First-principles data

## Ga2In2P3Sb [Cmm2, #35]
sX-LDA results
volume per atom: 24 Å3/atom

## Ag2AuC6Na3 [C2/m, #12]
DFT (PBEsol) results
volume per atom: 18 Å3/atom

## HKSn [Ama2, #40], -3% biaxial strain in the (001) plane
PET-OMAD-S (machine-learned potential) results
volume per atom: 26 Å3/atom

## InN6Sc3Y2 [Pmmm, #47]
PET-MAD-S 1.6 (machine-learned potential) results
volume per atom: 13 Å3/atom

## BaPb3S4 [Cmmm, #65], +1.6% uniaxial strain along [010]
PET-MAD-S 1.6 (machine-learned potential) results
volume per atom: 29 Å3/atom

## Sr3Zn3BiAs2H3 [R3], at 2.5 GPa
mBEEF results
volume per atom: 19 Å3/atom

## ZnO [F-43m], +4.5% uniaxial strain along [001]
PBEsol+D3 results
volume per atom: 12 Å3/atom
experiment: unstrained ZnO (P63mc): volume = 11.90 Å³/atom (293 K, diffraction)

## CdHgSeTe [R3m]
HSE06 hybrid DFT results
volume per atom: 32 Å3/atom

## AgPdSn4 [P4/mmm, #123]
HSE06 hybrid DFT results
volume per atom: 24 Å3/atom

## AuGaScTi [P4mm, #99]
HSE06 hybrid DFT results
volume per atom: 18 Å3/atom

## Li3O4Rh [Cmmm, #65], -2% biaxial strain in the (010) plane
r²SCAN+D3(BJ) results
volume per atom: 8 Å3/atom

## BaGe3Pd [I4mm, #107], at 2 GPa
SCAN results
volume per atom: 21 Å3/atom